DFT results

| Crystal | Space group | Case | Theory | Calculated energy band gap [eV] | measured |
|---|---|---|---|---|---|
| O<sub>2</sub>V | #129 | - | HSE06 | 4.20 | O2V (monoclinic M1, P21/c): band gap 0.6 eV |
| O<sub>6</sub>Sn<sub>5</sub> | #13 | - | HSE06 | 1.17 | - |
| ThCuPO | P4/nmm | - | r²SCAN | 0.00 | - |
| LuMoS<sub>24</sub>Sc<sub>22</sub>Se<sub>24</sub> | #1 | - | HSE06 | 1.79 | - |
| Rb<sub>2</sub>UO<sub>2</sub>Cl<sub>4</sub>·2H<sub>2</sub>O | #2 | - | HSE06 | 4.25 | - |
| K<sub>2</sub>O<sub>6</sub>PaTa | #225 | - | HSE06 | 4.90 | - |
| CdCu<sub>16</sub>PoSi<sub>7</sub>Te<sub>32</sub>Zn<sub>7</sub> | #8 | - | HSEsol | 0.80 | - |
| UW9O30 | P2/c | - | HSE06 | 1.14 | - |
| InMg<sub>11</sub>S<sub>8</sub>Se<sub>4</sub> | #1 | - | r²SCANh | 1.30 | - |
| BaGe<sub>3</sub>Mg<sub>5</sub> | #62 | - | HSE06 | 0.00 | - |
| AgCuReCl6 | R3 | - | HSE06 | 2.30 | - |
| Al<sub>2</sub>As<sub>3</sub>GaSi<sub>2</sub> | #31 | - | HSE06 | 1.64 | - |
| ZnBeTe2 | R3m | - | HSE06 with spin-orbit coupling | 2.27 | - |
| O<sub>5</sub>Sc<sub>2</sub>Si | #14 | - | DD-r²SCANH | 7.26 | - |
| AgGaMgTe<sub>3</sub> | #8 | - | HSE06 | 1.06 | - |
| Mg<sub>13</sub>Y<sub>7</sub> | #129 | - | r²SCAN | 0.00 | - |
| Pt3Cu4Be16Ge | P-43m | - | r²SCAN | 0.00 | - |
| Bi<sub>30</sub>PbS<sub>8</sub>Se<sub>40</sub>Tc | #1 | - | r²SCAN+rVV10 | 0.48 | - |
| Mg<sub>2</sub>Te<sub>3</sub>Zn | #9 | - | HSE06 | 2.93 | - |
| Al<sub>3</sub>Fe<sub>10</sub>Pd<sub>17</sub> | #65 | - | r²SCAN | 0.00 | - |
| Bi4TeSe5 | P-3m1 | - | HSE06 with spin-orbit coupling | 0.26 | - |
| InTe<sub>2</sub>Ti | #166 | - | r²SCAN+rVV10 | 0.00 | - |
| As<sub>11</sub>GdSb<sub>12</sub>Te<sub>36</sub> | #8 | - | HSE06 | 0.58 | - |
| AlVO3 | R3c | - | r²SCAN | 0.63 | - |
| Cd<sub>2</sub>PbTe<sub>4</sub> | #121 | - | HSE06 | 0.00 | - |
| As<sub>3</sub>CsO<sub>6</sub> | #2 | - | HSE06 | 5.14 | - |
| Cu<sub>2</sub>HfO<sub>4</sub>Sr | #13 | - | HSE06 | 3.64 | - |
| β-GaNaO<sub>2</sub> | - | start: r²SCAN | GW (G0W0@r²SCAN) | 5.79 | - |
| FO<sub>2</sub>Ta | #74 | - | r²SCAN+rVV10 | 3.33 | FO2Ta (perovskite-type with empty A site, Pm-3m): band gap 4.1 eV (powder, diffuse reflectance) |
| AsAu<sub>2</sub>GaGe<sub>3</sub> | #51 | - | r²SCAN | 0.00 | - |
| GaInS<sub>2</sub> | #36 | - | HSE06 | 2.18 | - |
| Th2CH2 | P-3m1 | - | PBEsol | 0.00 | - |